{"formula": "niobium gallium carbide MAX phase", "sg": "P6₃/mmc, #194", "case": "C-site N, 1 of 8 replaced", "xc": "LDA", "remark": "doubtful: it includes the strain energy of another functional's geometry", "substitution energy [eV]": -1.45}
{"formula": "monoclinic TaScSr₂O₆", "sg": "C2/m, #12", "xc": "r2SCANh", "computed widest gap near the Fermi level [eV]": 4.820, "computed gap between filled and empty levels [eV]": 4.820}
{"formula": "orthorhombic NiPtWMn", "sg": "Pmmm, #47", "xc": "WC", "magnetic moment [μB/atom]": 0.25}
{"formula": "tetragonal zinc germanium diarsenide", "sg": "P4̄m2, #115", "case": "Ge-site Al, 1 of 8 replaced", "xc": "PET-OMAD-S (machine-learned potential)", "substitution energy [eV]": -0.57}
{"formula": "NaOsO3", "sg": "Pnma", "case": "(100) surface, 10.7 Å film", "xc": "r2SCAN", "work function [eV]": 5.20}
{"formula": "hexagonal Al₂Rh", "sg": "P6̄2m, #189", "case": "(101̄0) surface, thickness t = 18.4 Å", "xc": "LDA", "density of states within about 0.2 eV of the Fermi level [states/eV per atom]": 0.381}
{"formula": "orthorhombic Cr₃CN", "sg": "Cmcm, #63", "xc": "HSE06", "density of states within about 0.4 eV of the Fermi level [states/eV per atom]": 0.591}
{"formula": "scheelite-type scandium orthovanadate", "case": "(001) surface, thickness t = 5.3 Å", "observed": "bulk ScVO4 (I41/amd): optical gap 3.49 eV (77 K, lowest band of the luminescence excitation spectrum)", "xc": "PBEsol", "computed band gap [eV]": 2.94}
{"formula": "tetragonal Pt₇Ti", "sg": "I4/mmm, #139", "xc": "MACE-MPA-0 (machine-learned potential)", "remark": "without LO-TO splitting", "highest zone-center phonon [cm-1]": 211}
{"formula": "tetragonal Cu₂SrO₂", "sg": "I4₁/amd, #141", "case": "Cu-site Te, 1 of 12 replaced", "xc": "PBEsol", "remark": "doubtful", "net spin moment of the cell [μB]": 0.150, "largest spin moment on one atom [μB]": 0.022}
{"formula": "rhombohedral SnCd₄S₄Se", "sg": "R3m, #160", "xc": "r2SCAN+SOC", "density of states within about 0.4 eV of the Fermi level [states/eV per atom]": 0.073}
{"formula": "VPt4", "sg": "C2/m", "case": "W substituting for V, 1 in 6", "xc": "PBEsol", "substitution energy [eV]": 0.48}
{"formula": "triclinic La₄MgN", "sg": "P1̄, #2", "case": "N-site C, 1 of 6 replaced", "xc": "HSE06", "density of states within about 0.4 eV of the Fermi level [states/eV per atom]": 0.829}
{"formula": "cubic ZnPt₆Sb", "sg": "Fm3̄m, #225", "case": "neutral missing Pt atom, relative to the pure elements, supercell of 32 atoms", "xc": "HSE06", "remark": "doubtful: it includes the strain energy of another functional's geometry", "formation energy [eV]": 0.81}
{"formula": "tetragonal GaPdRhTi", "sg": "I4̄m2, #119", "case": "Ga-site Sn, 1 of 8 replaced", "xc": "HSE12s", "density of states within about 0.4 eV of the Fermi level [states/eV per atom]": 0.430}
{"formula": "orthorhombic Sr₄PSe₂", "sg": "Cmcm, #63", "case": "P-site S, 1 of 6 replaced", "xc": "TM", "remark": "doubtful: it includes the strain energy of another functional's geometry", "substitution energy [eV]": -1.09}
{"formula": "triclinic ZnCd₃S₃Te", "sg": "P1, #1", "xc": "HSE06", "computed band gap [eV]": 1.20}
{"formula": "tetragonal ZnNiPtTi", "sg": "I4̄m2, #119", "xc": "r2SCAN", "formation energy [eV/atom]": -0.68}
{"formula": "rhombohedral AlGa₃P₃Sb", "sg": "R3m, #160", "case": "neutral antisite P on the Ga sublattice (next to 4 P), relative to the pure elements, supercell of 32 atoms", "xc": "BLYP", "remark": "doubtful: it includes the strain energy of another functional's geometry", "formation energy [eV]": 2.42}
{"formula": "monoclinic CaP₂N₄", "sg": "Cc, #9", "case": "P-site Mo (site 2 of 2), 1 of 8 replaced", "xc": "r2SCAN", "net spin moment of the cell [μB]": 1}
{"formula": "rhombohedral Ga₂In₂BAs₅", "sg": "R3m, #160", "xc": "PET-MAD-S 1.6 (machine-learned potential)", "elastic constant C44 [GPa]": 33.30, "Poisson's ratio (Hill average)": 0.274, "Vickers hardness (empirical estimate) [GPa]": 5.186, "longitudinal speed of sound in a polycrystal [km/s]": 4.516, "transverse speed of sound in a polycrystal [km/s]": 2.518, "elastic Debye temperature [K]": 292.9}
{"formula": "trigonal Ga₂Zn₂MgBa", "sg": "P3̄m1, #164", "xc": "TASK", "density of states within about 0.4 eV of the Fermi level [states/eV per atom]": 0.372}
{"formula": "LaAuPH", "sg": "P3m1", "xc": "r2SCAN+rVV10", "volume [Å³/atom]": 17.6}
{"formula": "VNi2Al", "sg": "P4/mmm", "case": "neutral V-on-Ni antisite, 32-atom cell", "xc": "r2SCAN", "density of states within about 0.4 eV of the Fermi level [states/eV per atom]": 0.839}
{"formula": "CdAt2", "sg": "P-3m1", "xc": "r2SCAN+D3(BJ)", "electron effective mass [m_e]": 0.14}
{"formula": "monoclinic HgCd₂Mg₂S₅", "sg": "Cm, #8", "xc": "HSE06", "electron effective mass [m_e]": 0.21}
{"formula": "tetragonal Ga₅ZnY", "sg": "P4/mmm, #123", "case": "neutral Y self-interstitial, calculated in a cell of 28 atoms", "xc": "HSE06", "density of states within about 0.4 eV of the Fermi level [states/eV per atom]": 0.282}
{"formula": "hexagonal NiScLaP₂", "sg": "P6₃mc, #186", "case": "(101̄0) surface, thickness t = 13.8 Å", "xc": "r2SCAN+rVV10", "density of states within about 0.2 eV of the Fermi level [states/eV per atom]": 0.390}
{"formula": "tetragonal Ga₂NiCuZr₈", "sg": "P422, #89", "xc": "LDA", "formation energy [eV/atom]": -0.36}
{"formula": "monoclinic ordered MoTe₁.₂₅S₀.₇₅", "sg": "Cm, #8", "xc": "SG4", "remark": "doubtful: it includes the strain energy of another functional's geometry", "energy of mixing from MoS2 and MoTe2 in the R3m structure [meV/atom]": 17.36}
{"formula": "rhombohedral Hf₃SSe₂Te₃", "sg": "R3, #146", "case": "nanosheet, 2L", "xc": "HSE06+D3(BJ)", "ionization potential [eV]": 5.02}
{"formula": "trigonal SbTeBr", "sg": "P3m1, #156", "case": "nanosheet, 1L", "xc": "HSE12", "computed band gap [eV]": 2.13}